| compound | space group | case | theory | V/N [A^3/atom] | observed |
|---|---|---|---|---|---|
| ScAgTe2 | P3m1 | - | DFT (LDA) | 26.9 | - |
| T′-phase La2CuO4 | - | -2.25% (100) biaxial strain | MS1 | 14.0 | unstrained La2CuO4 (Cmce): volume = 13.63 Å³/atom (diffraction) |
| TaPtCu4 | F-43m | - | BLYP | 13.7 | - |
| Hf2PtNiGe2 | R3m | - | TPSS | 17.9 | - |
| Sc2HfGa | P4/mmm | - | DFT-r2SCAN | 21.0 | - |
| Hf2MoAu | P4/mmm | - | HSEsol | 18.3 | - |
| TaCu3 | P63/mmc | - | LAK | 13.8 | - |
| Y2Sc3AgSe8 | R3m | - | DFT-HSE06 | 27.0 | - |